Computed values

Measurements on RhGa (Pm-3m) find a formation enthalpy of -146 kJ/mol (give or take 0.024, by direct synthesis calorimetry). With the RPA on formation and cohesion (on PBEsol's orbitals), we obtain for B2 RhGa (Pm-3m) a RPA-calculated E_form of -0.74 eV atom⁻¹ and an atomisation energy per atom within the random phase approximation (RPA) of 4.78 eV atom⁻¹. Calculations on half-Heusler YPdSb (F-43m, no. 216) with the RPA on formation and cohesion (on PBEsol's orbitals) yield a RPA-calculated E_form of -1.24 eV atom⁻¹ and an atomisation energy per atom within the random phase approximation (RPA) of 4.66 eV atom⁻¹. With the RPA on formation and cohesion (on PBEsol's orbitals), we obtain for CrB-type scandium monosilicide a RPA-calculated E_form of -0.81 eV atom⁻¹ and an atomisation energy per atom within the random phase approximation (RPA) of 4.80 eV atom⁻¹. With the RPA on formation and cohesion (on PBEsol's orbitals), we obtain for H-lanthanum borate (P21/m, no. 11) a RPA-calculated E_form of -3.26 eV atom⁻¹. With the RPA on formation and cohesion (on PBEsol's orbitals), we obtain for CuPdS4 (P2/m) a RPA-calculated E_form of -0.19 eV atom⁻¹ and an atomisation energy per atom within the random phase approximation (RPA) of 3.10 eV atom⁻¹. As measured, TiN (Fm-3m) has a formation enthalpy of -336.6 kJ/mol (face-centred cubic, 298 K) and a cohesive energy of 305 kcal/mol. With the RPA on formation and cohesion (on PBE's orbitals), we obtain for titanium nitride a RPA-calculated E_form of -1.74 eV atom⁻¹ and an atomisation energy per atom within the random phase approximation (RPA) of 6.36 eV atom⁻¹. With the RPA on formation and cohesion (on PBEsol's orbitals), we obtain for Ba2LaSc2NbO9 (P-3m1) a RPA-calculated E_form of -3.43 eV atom⁻¹. Calculations on rubidium silver bismuth chloride (I4/m, no. 87) with the RPA on formation and cohesion (on PBEsol's orbitals) yield a RPA-calculated E_form of -1.46 eV atom⁻¹ and an atomisation energy per atom within the random phase approximation (RPA) of 2.77 eV atom⁻¹. Calculations on LaNiIn (P-62m) with the RPA on formation and cohesion (on PBEsol's orbitals) (remark: from fcc In) yield a RPA-calculated E_form of -0.46 eV atom⁻¹. With the RPA on formation and cohesion (on PBEsol's orbitals), we obtain for orthorhombic lithium magnesium nitride a RPA-calculated E_form of -0.75 eV atom⁻¹ and an atomisation energy per atom within the random phase approximation (RPA) of 3.30 eV atom⁻¹. Calculations on YNiSi (Pnma) with the RPA on formation and cohesion (on PBEsol's orbitals) yield a RPA-calculated E_form of -0.83 eV atom⁻¹. With the RPA on formation and cohesion (on PBEsol's orbitals), we obtain for SrRh6Sb4 (P-6m2, no. 187) a RPA-calculated E_form of -0.59 eV atom⁻¹ and an atomisation energy per atom within the random phase approximation (RPA) of 4.66 eV atom⁻¹. Experiment gives LiMoN2 (R3) a formation enthalpy of -390 kJ/mol (high-temperature calorimetry). Calculations on LiMoN2 (P63/mmc, no. 194) with the RPA on formation and cohesion (on PBEsol's orbitals) yield a RPA-calculated E_form of -0.47 eV atom⁻¹ and an atomisation energy per atom within the random phase approximation (RPA) of 4.85 eV atom⁻¹. With the RPA on formation and cohesion (on PBEsol's orbitals), we obtain for BeSiN2 (Cmmm) a RPA-calculated E_form of -1.26 eV atom⁻¹ and an atomisation energy per atom within the random phase approximation (RPA) of 5.55 eV atom⁻¹. Measurements on ZrPt (Cmcm) find a formation enthalpy of -190 kJ/mol. Calculations on B2 ZrPt with the RPA on formation and cohesion (on PBEsol's orbitals) (remark: from hcp Zr) yield a RPA-calculated E_form of -0.95 eV atom⁻¹. With the RPA on formation and cohesion (on PBEsol's orbitals), we obtain for half-Heusler LiAlGe a RPA-calculated E_form of -0.37 eV atom⁻¹ and an atomisation energy per atom within the random phase approximation (RPA) of 3.15 eV atom⁻¹.